Calculated properties

compound, symmetry, system, functional, remark, result, measured
tetragonal ordered CdSe₀.₅Te₀.₅, "P-4m2, tetragonal", -, PBEsol+D3, doubtful: it includes the strain energy of another functional's geometry, energy relative to the R-3m structure -52.48 meV/atom, -
cubic Li₅SbO, "F-43m, cubic", -, r2SCAN meta-GGA, -, mean electron mass 0.19 electron masses, -
trigonal ordered W₀.₅Mo₀.₅N, "P-3m1, trigonal", -, PBE+rVV10L, -, volume 10.1 Å³ per atom, -
monoclinic scandium yttrium tantalum oxide (ScYTa₂O₈), "C2, monoclinic", -, SevenNet-l3i5+D3(BJ) (machine-learned potential), -, shear modulus (Hill average) 65.17 GPa; Young's modulus (Hill average) 172.0 GPa, -
MoO₃ (molybdenum trioxide), -, "isolated sheet, +1.2% biaxial strain in its plane", revTPSS, -, ionization potential 8.60 eV, -
WMoO6, Cmm2, +0.5% uniaxial strain along [010], DFT (PBE), -, volume 14.4 Å³ per atom, -
monoclinic indium copper oxide (InCu₇O₄), "P2/m, monoclinic", -1.5% biaxial strain in the (100) plane, PBE0, -, calculated band gap 1.69 eV, -
GeC, P-6m2, -, rev-vdW-DF2, -, volume 15.8 Å³ per atom, -
cubic chromium copper nitride (Cr₃CuN), "Pm-3m, cubic", -, PET-OMat-S (machine-learned potential), -, energy of formation -0.11 eV per atom, -
KSbCrO4, R-3, -, PBE+U, -, lattice constant a 5.395 Å; lattice constant c 28.39 Å, -
trigonal ordered WSe₁.₅Te₀.₅, "P3m1, trigonal", +2% biaxial strain in the (0001) plane, MS2, -, calculated band gap 0.65 eV, -
α-GeSe, Pnma, -, DFT-LDA, -, calculated smallest direct gap 0.575 eV, "smallest direct gap = 1.21 eV (orthorhombic layered, 300 K, photoreflectance)"